DFT results

formula, space group, system, functional, remark, calculated energy gap [eV], lab value
RbYF4, R-3m, on the lattice of KYF4, HSE06@PBE, -, 9.5, -
ordered MoSe1.5Te0.5, P3m1, -, HSE06@PBE, -, 0.8, "MoSe1.5Te0.5 (alloy, P63/mmc): optical gap 1.42 eV (1 layer, photoluminescence peak)"
ordered GaTe0.5Se0.5, P-6m2, at 2 GPa, HSE06@PBE, -, 0.8, "GaTe0.5Se0.5 (alloy, monoclinic, C2/m): band gap 1.8 eV (nanostructure, photoluminescence)"
CsY2CAs, P4mm, -1% biaxial strain in the (001) plane, HSE06@PBE, -, 1.2, -
manganese(II) chloride, -, "ultrathin sheet, on the lattice of MgCl2", HSE, -, 4.6, -
PZT 50/50, R3m, +1.6% biaxial strain in the (0001) plane, HSE, -, 4.2, -
Be1 Cd4 Se2 Te3, Cm, +1% uniaxial strain along [001], r²SCAN, -, 1.1, -
PbSiP2, P3m1, at 2 GPa, HSE, "doubtful: the step to a band edge, which was taken from another method's bands, may not hold here", 0.5, -